Simulation summary

DFT (r2SCAN) predicts that simple cubic elemental bismuth (Pm-3m) has an atomic volume of 35 Å³/atom. Experimentally, Bi (R-3m) has a volume of 35.38 Å³/atom (diffraction).
GLLB-SC gives monoclinic ordered Ga0.5Al0.5As0.5P0.5 (Pm) (-3% uniaxial strain along [010]) an electron band mass of 0.32 mₑ.
PET-OMat-S (machine-learned potential) predicts that A15 Ta3Sb has a formation energy from the elements of -0.1 eV atom⁻¹.
WC predicts that LiBiZrTiO6 (Cm) has a calculated minimum vertical band gap of 3.179 eV.
PBE+D3(BJ) gives hexagonal LiBaP (P-62m) a min. optical phonon freq. at Γ (imag. as negative) of 77.06 cm^-1.
DFT-PBEsol predicts that rhombohedral sodium bismuth disulfide (R-3m) (-0.8% biaxial strain in the (0001) plane) has an ε_zz (z normal to the (0001) plane) of 0.696 %.
vdW-DF-cx predicts that zinc blende Si0.5Sn0.5 has a relative total energy (R-3m phase taken as zero) of -72.78 meV/atom.
DFT-PBEsol gives hexagonal RbNaBeF4 (P6_3) an electron band mass of 0.60 mₑ.
DFT-PBE gives Ti3C2Si MAX phase (+2.4% biaxial strain in the (0001) plane, other dimensions held) an electronic DOS in a window of about ±0.4 eV centered on the Fermi energy of 0.315 states/eV per atom.
GW (G0W0@PBE) predicts that SiC (P3m1) has a calculated band gap of 2.6 eV. In experiments on SiC (phase not stated), the band gap is 3.26 eV.
DFT-PBE gives SrTiO3 (R3m) (remark: without LO-TO splitting) a top zone-centre optical mode of 548 cm^-1. In experiments on SrTiO3 (cubic perovskite, Pm-3m), the highest zone-centre phonon is 546.1 cm⁻¹ (single crystal, 300 K, FTIR reflectivity).
DFT-PBEsol predicts that ZrNbO4 (P-4m2) (+0.75% biaxial strain in the (001) plane) has an E_strain of 2.040 meV/atom and a mean in-plane stress (negative in compression) of 4.404 GPa.
DFT-PBEsol predicts that trigonal Ga4N3As (P3m1) has a formation energy from the elements of -0.3 eV atom⁻¹.
MACE-MPA-0 (machine-learned potential) predicts that orthorhombic Y3ReO8 (Cmcm) has a min. optical phonon freq. at Γ (imag. as negative) of -75.37 cm^-1.
SevenNet-0 (machine-learned potential) predicts that orthorhombic In2GaSb3 (Imm2) has a VRH shear modulus G of 13.09 GPa, a Young's modulus (Voigt–Reuss–Hill average) of 35.15 GPa, a Poisson's ratio (Voigt–Reuss–Hill average) of 0.343, a Vickers hardness (empirical model) of 1.976 GPa, a longitudinal wave velocity of the polycrystalline aggregate of 3.197 km s⁻¹ and a S-wave velocity of the polycrystalline material of 1.563 km s⁻¹.
DFT-PBE gives tetragonal ordered Hf0.5Ti0.5O2 (P-42_1m) (+2.25% shear strain between [100] and [001]) an average nearest-neighbor distance of 1.984 angstrom, a minimum first-shell coordination distance d_min of Ti of 1.943 angstrom and a distance from titanium to the furthest atom in its first coordination sphere of 2.036 angstrom.
DFT-PBEsol gives hexagonal Ni2AsBr (P-6m2) (at 10 GPa) a calculated band gap of 0.0 eV.
PBEsol+D3(BJ) gives rhombohedral potassium lutetium sulfide (R-3m) (+3% biaxial strain in the (10-10) plane) a calculated minimum vertical band gap of 2.757 eV.
Stillinger-Weber (force field) predicts that tetragonal ordered CdS0.25Se0.25Te0.5 (P-42m) has an atomic volume of 30 Å³/atom.
DFT-PBE gives cubic NaAgO (F-43m) an atomic volume of 15 Å³/atom. In experiments on NaAgO (I-4m2), the volume is 17.37 Å³/atom (diffraction).
PBE+U gives GeVCO5 (P31) a total magnetic moment per atom of 0.1 Bohr magnetons per atom.
DFT-PBEsol gives tetragonal Pb2SnTiO6 (P4/mmm) (at 3 GPa) a calculated band gap of 1.8 eV.
PBE0@PBE gives cubic KSrHfBiO6 (F-43m) (+1.5% biaxial strain in the (111) plane) a calculated band gap of 3.4 eV.
DFT-PBE gives monoclinic Nb3AsP2 (Cm) (Cm order with 50% unlike pairs) a relative energy taking the Cm atomic ordering with 25% unlike-species pairs as zero of 3.413 meV/atom.
DFT-PBE gives CuInS2 (Pmn21) an incompressibility of 60 GPa. Measurements on CuInS2 (chalcopyrite, I-42d) find a bulk modulus of 71.1 GPa.
DFT-PBE predicts that tetragonal FeMn2Ni (P4/mmm) (remark: not the ground state; doubtful) has a total magnetic moment per atom of 0.6 Bohr magnetons per atom.
PET-OMat-S (machine-learned potential) gives rhombohedral AlB3N2As2 (R3m) a C11 of 144.2 GPa, a C12 of 261.3 GPa, a C13 of 57.98 GPa, a C33 of 408.5 GPa and a C44 of 104.0 GPa.
SCAN predicts that GeC3O8 (C2) has an electron band mass of 0.88 mₑ.
MACE-MPA-0+D3(BJ) (machine-learned potential) gives hexagonal ordered In0.5Ga0.5Se (P-6m2) an atomic volume of 28 Å³/atom.
WC gives hexagonal Gd2O3 (P-3m1) (+1% biaxial strain in the (0001) plane) a total magnetic moment per atom of 2.8 Bohr magnetons per atom.
DFT-PBEsol predicts that orthorhombic YScAl2N4 (Pmm2) (-4.5% uniaxial strain along [100]) has an electron band mass of 0.32 mₑ.
DFT-PBEsol predicts that cubic Li2AuBi (F-43m) (at 5 GPa) has an atomic volume of 17 Å³/atom. In the lab, Li2AuBi (F-43m) at ambient pressure shows a volume of 18.38 Å³/atom (diffraction).